PET-OMat-S (machine-learned potential) gives Sn$_2$GeSi$_7$ (No. 8) (-1% (010) biaxial strain) an energy relative to the unstrained cell of 2.394 meV/atom and a mean in-plane stress, positive in tension of -1.613 GPa.
r2SCAN predicts that Al$_2$PAs (No. 156) has a volume of 22 Å³ per atom.
PBE gives Cr4GeS8 (F-43m) (remark: doubtful: the run may have ended in a false, metastable or unconverged electronic or spin state) a volume of 16 Å³ per atom.
vdW-DF gives HgZnSTe (No. 156) (at p = 3 GPa) a calculated band gap of 0.0 eV.
r2SCAN gives HfMo$_3$N$_4$ (No. 164) a lattice constant a of 2.902 Å, a lattice constant c of 11.44 Å, a density of 10.40 g/cm³, a mean distance to the nearest neighbour of 2.195 Å, a shortest distance from Mo to its first shell of neighbours of 2.181 Å and a longest distance from Mo to its first shell of neighbours of 2.196 Å.
PBE predicts that PbHfMoO$_6$ (No. 216) (keeping the BaHfMoO$_6$ lattice) has a lowest optical phonon at the zone centre (negative if imaginary) of -102.5 cm⁻¹ and a mean electronic relative permittivity of 7.192.
PBEsol gives Sr3Ru2O7 (I4/mmm) (-3.6% uniaxial strain along [001], other dimensions held) a density of states within about 0.4 eV of the Fermi level of 0.433 states/eV per atom, a spin polarisation near the Fermi level of -15.63 %, a largest spin moment on one atom of 1.230 μB, an energy relative to the unstrained cell of 15.54 meV/atom and a uniaxial stress, positive in tension of -11.37 GPa.
PBE gives trigonal GeSb$_4$Te$_7$ ((0001) plane strained biaxially by -2.4%, remaining dimensions unchanged) (remark: doubtful: the gap is so narrow that the bands may be crossed or inverted) a calculated smallest direct gap of 0.132 eV.
PBE predicts that LiNbO3-type LiTaO$_3$ (uniaxial [11$\bar{2}$0] strain of +1.5%) has a lowest optical phonon at the zone centre (negative if imaginary) of 130.9 cm⁻¹.
SevenNet-l3i5 (machine-learned potential) predicts that Co2Cu3Al5 (P4/mmm) (remark: without LO-TO splitting) has a top optical phonon of 346 cm⁻¹.
MACE-MPA-0 (machine-learned potential) predicts that KBiRu2O6 (P4/mmm) has an elastic constant C44 of 57.58 GPa, a Poisson's ratio (Hill average) of 0.341, a longitudinal speed of sound in a polycrystal of 5.737 km/s, a transverse speed of sound in a polycrystal of 2.817 km/s and an elastic Debye temperature of 404.4 K.
SevenNet-l3i5 (machine-learned potential) predicts that Hg$_2$Zn$_5$S$_6$Te (No. 160) has a shear modulus (Hill average) of 18.14 GPa, a Young's modulus (Hill average) of 49.25 GPa, an elastic constant C11 of 83.38 GPa, an elastic constant C12 of 43.75 GPa, an elastic constant C13 of 40.46 GPa and an elastic constant C33 of 105.7 GPa.
vdW-DF-C09 predicts that TiNbN$_2$ (No. 187) has a volume of 10 Å³ per atom.
rSCAN predicts that Ga$_2$AlP$_3$ (No. 44) (remark: doubtful) has a mean electron mass of 0.38 electron masses.
MACE-MPA-0 (machine-learned potential) gives Zr$_2$GeO$_3$ (No. 187) (remark: doubtful: it relaxed to a cell whose proportions differ from the given one's by over 8%) an energy of formation of -2.0 eV per atom.
PET-OMat-S (machine-learned potential) gives InN (-1% (10$\bar{1}$0) biaxial strain) a volume of 16 Å³ per atom. As measured, unstrained InN (P63mc) has a volume of 15.39 Å³/atom (diffraction).
PW91 gives Nb (at p = 6 GPa) a density of states within about 0.2 eV of the Fermi level of 1.454 states/eV per atom, a mean Fermi velocity of 5.815 10⁵ m/s, a Drude plasma energy (mean over directions) of 9.700 eV and a resistivity times mean free path, ρλ (mean over directions) of 3.733 10⁻¹⁶ Ω m². When Nb (Im-3m) at ambient pressure is measured, the plasma energy is 7.21 eV (from infrared Drude fit, optical) and the product of resistivity and mean free path is 3.72 10⁻¹⁶ Ω m² (the material constant of Mayadas et al.).
PBEsol predicts that Na$_5$LiSe$_6$ (No. 189) (uniaxial [001] strain of +0.8%) has a lattice constant a of 7.844 Å, a lattice constant c of 5.487 Å, a density of 3.364 g/cm³, a mean distance to the nearest neighbour of 2.706 Å, a shortest distance from Na to its first shell of neighbours of 2.951 Å and a longest distance from Na to its first shell of neighbours of 3.087 Å.
vdW-DF-C09 predicts that ScLuTi$_2$O$_6$ (No. 164) has a net moment of 0.1 μB per atom.
vdW-DF-cx gives HfZr$_3$Si$_8$ (No. 21) (keeping the HfTi$_3$Si$_8$ lattice) a density of states within about 0.4 eV of the Fermi level of 0.311 states/eV per atom.
PBE gives WSeTe (No. 187) (remark: doubtful: it includes the strain energy of another functional's geometry) an energy of formation of -0.2 eV per atom.
PBEsol predicts that HfZr$_4$TiN$_6$ (No. 8) has a density of states within about 0.4 eV of the Fermi level of 0.296 states/eV per atom.
rigid-ion Morse (force field) predicts that Ba$_3$ZrTi$_2$O$_9$ (No. 99) (remark: doubtful) has a volume of 14 Å³ per atom.
PET-OMat-S (machine-learned potential) gives In$_4$AlN$_4$As (No. 44) an energy of formation of -0.1 eV per atom.